DFT results

formula	symmetry	case	method	remark	result	experimental value
C3NNb2Ti2	#139	-	r2SCAN	-	D(E) averaged from about 0.4 eV below to about 0.4 eV above EF 0.314 states/eV per atom	-
α-Zn3P2	P42/nmc	neutral P vacancy (site 3 of 3), 40-atom cell, P-rich	PBE	-	E_f 2.26 eV	-
Si3GeO8	C2	-	HSE06@PBE	-	calculated band gap 6.74 eV	-
NiPdPt2 (110)	#47	6.7 Å thick layer	EAM (force field)	-	surface energy σ 2.07 J/m^2	-
La2O3	#164	neutral La self-interstitial (La(i)), -1% biaxial strain in the (0001) plane, 30-atom supercell	PBE	doubtful: the moment doesn't fit the electron count, so bands are partly filled on this k-mesh	net spin magnetisation per cell 0.625 Bohr magnetons; largest local spin magnetic moment μ_spin 0.150 Bohr magnetons	-
ordered Zr0.5Ti0.5N (11-20)	#166	4.7 Å thick layer	PBE	doubtful	D(E) averaged from about 0.2 eV below to about 0.2 eV above EF 0.526 states/eV per atom	-
A15 V3Ir	Pm-3n	Ni substituting for Ir, 12.5% Ni	r2SCAN	-	length of lattice vector a 4.749 Å; average of the 12 shortest interatomic distances from the doping site 2.638 Å; lattice volume change on a per-atom basis -0.791 %	-
2H-AlP	-	neutral P on the Al site (P(Al)), 36-atom cell, P-rich growth conditions	LDA	doubtful: it includes the strain energy of another functional's geometry	E_f 1.61 eV	-
C15 Co2Ti	-	neutral Co on the Ti site (Co(Ti)), 24-atom cell, Ti-rich growth conditions	PET-OMat-S (machine-learned potential)	-	E_f 1.70 eV	-
B2Ir2Zn (101)	#139	5.8 Å thick layer	LAK	-	electron work function 4.47 eV	-
Th2Sn3Bi3	R-3m	Pb substituting for Sn, 1 in 12	PBEsol	-	D(E) averaged from about 0.4 eV below to about 0.4 eV above EF 0.586 states/eV per atom	-
Sr2Pd2In	C2/c	-	SevenNet-0 (machine-learned potential)	-	atomic volume 26.4 Å3/atom	volume 25.54 Å³/atom (diffraction)
GeNiPd (100)	#31	3.9 Å thick layer	PBE	-	D(E) averaged from about 0.2 eV below to about 0.2 eV above EF 0.884 states/eV per atom	-
Ga2LiPd	#225	neutral Li-site vacancy (V(Li)), 32-atom simulation cell	WC	-	D(E) averaged from about 0.4 eV below to about 0.4 eV above EF 0.246 states/eV per atom	-
IrLi (11-20)	#187	7.9 Å thick layer	LDA	-	electron work function 3.51 eV	-
ordered Hf0.5Ti0.5Se2	#164	S incorporated on the Se sublattice (S(Se)) (next to 3 Ti), sublattice concentration 1/16	SevenNet-0 (machine-learned potential)	doubtful: it includes the strain energy of another functional's geometry	ΔE_sub -0.17 eV	-